orthorhombic Lu2 S5 Sr2 (No. 38), start: r²SCAN
functional: G0W0@r2SCAN
lowest direct r2SCAN+G0W0 bandgap: 2.17 eV
lowest direct bandgap relative to the fundamental bandgap (one-shot GW from r2SCAN): 0.00 eV

CdMoTeO6 (P-421m), start: r²SCAN
functional: G0W0@r2SCAN
lowest direct r2SCAN+G0W0 bandgap: 5.01 eV
lowest direct bandgap relative to the fundamental bandgap (one-shot GW from r2SCAN): 0.05 eV
expt.: band gap = 3.59 eV (tetragonal)

monoclinic H1 Lu2 Nb1 O6 (No. 4)
functional: G0W0@r2SCAN
lowest direct r2SCAN+G0W0 bandgap: 6.01 eV
lowest direct bandgap relative to the fundamental bandgap (one-shot GW from r2SCAN): 0.09 eV

LiBF4 (P3121), start: r²SCAN
functional: G0W0@r2SCAN
lowest direct r2SCAN+G0W0 bandgap: 14.21 eV
lowest direct bandgap relative to the fundamental bandgap (one-shot GW from r2SCAN): 0.03 eV

Rb2NbOBr5 (I4mm)
functional: G0W0@r2SCAN
lowest direct r2SCAN+G0W0 bandgap: 3.71 eV
lowest direct bandgap relative to the fundamental bandgap (one-shot GW from r2SCAN): 0.03 eV

scheelite LuVO4
functional: G0W0@r2SCAN
lowest direct r2SCAN+G0W0 bandgap: 4.53 eV
lowest direct bandgap relative to the fundamental bandgap (one-shot GW from r2SCAN): 0.00 eV
expt.: LuVO4 (I41/amd): band gap = 3.76 eV (optical absorption)

trigonal Al1 B2 Na3 O6 (No. 164), start: r²SCAN
functional: G0W0@r2SCAN
lowest direct r2SCAN+G0W0 bandgap: 6.24 eV
lowest direct bandgap relative to the fundamental bandgap (one-shot GW from r2SCAN): 0.00 eV

rhombohedral F6 Mg1 Si1 (No. 148)
functional: G0W0@r2SCAN
lowest direct r2SCAN+G0W0 bandgap: 13.75 eV
lowest direct bandgap relative to the fundamental bandgap (one-shot GW from r2SCAN): 0.00 eV

trigonal Mo1 O6 W1 (No. 143), start: r²SCAN
functional: G0W0@r2SCAN
lowest direct r2SCAN+G0W0 bandgap: 3.71 eV
lowest direct bandgap relative to the fundamental bandgap (one-shot GW from r2SCAN): 0.02 eV

monoclinic Ba1 S2 Sn1 (No. 14), start: r²SCAN
functional: G0W0@r2SCAN
lowest direct r2SCAN+G0W0 bandgap: 2.94 eV
lowest direct bandgap relative to the fundamental bandgap (one-shot GW from r2SCAN): 0.14 eV
expt.: band gap = 2.4 eV (monoclinic)

ilmenite-type MgGeO3 (R-3), start: r²SCAN
functional: G0W0@r2SCAN
lowest direct r2SCAN+G0W0 bandgap: 7.11 eV
lowest direct bandgap relative to the fundamental bandgap (one-shot GW from r2SCAN): 0.13 eV
expt.: MgGeO3 (Pbca): optical gap = 5.68 eV (polycrystal, 295 K, diffuse reflectance)

orthorhombic Cu1 Li5 O3 (No. 67), start: r²SCAN
functional: G0W0@r2SCAN
lowest direct r2SCAN+G0W0 bandgap: 3.10 eV
lowest direct bandgap relative to the fundamental bandgap (one-shot GW from r2SCAN): 0.00 eV

hexagonal Na1 Nb1 Se2 (No. 194)
functional: G0W0@r2SCAN
lowest direct r2SCAN+G0W0 bandgap: 1.64 eV
lowest direct bandgap relative to the fundamental bandgap (one-shot GW from r2SCAN): 0.57 eV

trigonal Ag1 I6 Li1 Pd1 (No. 149), start: r²SCAN
functional: G0W0@r2SCAN
lowest direct r2SCAN+G0W0 bandgap: 0.97 eV

trigonal Mg3 Sb2 (No. 164), start: r²SCAN
functional: G0W0@r2SCAN
lowest direct r2SCAN+G0W0 bandgap: 2.13 eV
lowest direct bandgap relative to the fundamental bandgap (one-shot GW from r2SCAN): 1.13 eV

LiSbS2 (R-3m)
functional: G0W0@r2SCAN
lowest direct r2SCAN+G0W0 bandgap: 1.61 eV
lowest direct bandgap relative to the fundamental bandgap (one-shot GW from r2SCAN): 0.03 eV

tetragonal Ge1 Mg1 Se4 Zn1 (No. 82), start: r²SCAN
functional: G0W0@r2SCAN
lowest direct r2SCAN+G0W0 bandgap: 3.39 eV
lowest direct bandgap relative to the fundamental bandgap (one-shot GW from r2SCAN): 0.00 eV

orthorhombic La1 Te3 Y1 (No. 63), start: r²SCAN
functional: G0W0@r2SCAN
lowest direct r2SCAN+G0W0 bandgap: 1.43 eV
lowest direct bandgap relative to the fundamental bandgap (one-shot GW from r2SCAN): 0.36 eV

trigonal Lu2 O6 Te1 (No. 150), start: r²SCAN
functional: G0W0@r2SCAN
lowest direct r2SCAN+G0W0 bandgap: 6.03 eV
lowest direct bandgap relative to the fundamental bandgap (one-shot GW from r2SCAN): 0.19 eV

hexagonal K3 P1 (No. 194), start: r²SCAN
functional: G0W0@r2SCAN
lowest direct r2SCAN+G0W0 bandgap: 1.16 eV
lowest direct bandgap relative to the fundamental bandgap (one-shot GW from r2SCAN): 0.06 eV

Na2MgC4 (P-4m2), start: r²SCAN
functional: G0W0@r2SCAN
lowest direct r2SCAN+G0W0 bandgap: 7.03 eV
lowest direct bandgap relative to the fundamental bandgap (one-shot GW from r2SCAN): 0.06 eV

PbFCl-type CaBrF (P4/nmm), start: r²SCAN
functional: G0W0@r2SCAN
lowest direct r2SCAN+G0W0 bandgap: 8.11 eV
lowest direct bandgap relative to the fundamental bandgap (one-shot GW from r2SCAN): 0.03 eV

tetragonal Be1 Mg1 Te4 Zn2 (No. 82), start: r²SCAN
functional: G0W0@r2SCAN
lowest direct r2SCAN+G0W0 bandgap: 3.31 eV
lowest direct bandgap relative to the fundamental bandgap (one-shot GW from r2SCAN): 0.00 eV

K3As7 (R3), start: r²SCAN
functional: G0W0@r2SCAN
lowest direct r2SCAN+G0W0 bandgap: 2.74 eV
lowest direct bandgap relative to the fundamental bandgap (one-shot GW from r2SCAN): 0.06 eV

rhombohedral Cs1 S2 Y1 (No. 166)
functional: G0W0@r2SCAN
lowest direct r2SCAN+G0W0 bandgap: 4.44 eV
lowest direct bandgap relative to the fundamental bandgap (one-shot GW from r2SCAN): 0.60 eV

RaBaHf2O6 (Fm-3m), start: r²SCAN
functional: G0W0@r2SCAN
lowest direct r2SCAN+G0W0 bandgap: 5.69 eV
lowest direct bandgap relative to the fundamental bandgap (one-shot GW from r2SCAN): 0.00 eV

orthorhombic Hf3 N4 (No. 62), start: r²SCAN
functional: G0W0@r2SCAN
lowest direct r2SCAN+G0W0 bandgap: 1.97 eV
lowest direct bandgap relative to the fundamental bandgap (one-shot GW from r2SCAN): 0.00 eV
expt.: Hf3 N4 (cubic Th3P4 type, I-43d): band gap = 1.8 eV (nearly direct; spectroscopy combined with theory, soft X-ray spectroscopy)

rhombohedral La1 N3 W1 (No. 161)
functional: G0W0@r2SCAN
lowest direct r2SCAN+G0W0 bandgap: 2.12 eV
lowest direct bandgap relative to the fundamental bandgap (one-shot GW from r2SCAN): 0.18 eV
expt.: smallest direct gap = 2.2 eV (powder)

Mg2ZnP2 (P3m1), start: r²SCAN
functional: G0W0@r2SCAN
lowest direct r2SCAN+G0W0 bandgap: 2.32 eV
lowest direct bandgap relative to the fundamental bandgap (one-shot GW from r2SCAN): 0.42 eV

cubic Br6 Rb2 Se1 (No. 225), start: r²SCAN
functional: G0W0@r2SCAN
lowest direct r2SCAN+G0W0 bandgap: 3.34 eV
lowest direct bandgap relative to the fundamental bandgap (one-shot GW from r2SCAN): 0.35 eV

trigonal Hf1 Li2 N2 (No. 164), start: r²SCAN
functional: G0W0@r2SCAN
lowest direct r2SCAN+G0W0 bandgap: 4.04 eV
lowest direct bandgap relative to the fundamental bandgap (one-shot GW from r2SCAN): 0.88 eV

hexagonal Cl7 Na3 Th1 (No. 186), start: r²SCAN
functional: G0W0@r2SCAN
lowest direct r2SCAN+G0W0 bandgap: 7.49 eV
lowest direct bandgap relative to the fundamental bandgap (one-shot GW from r2SCAN): 0.07 eV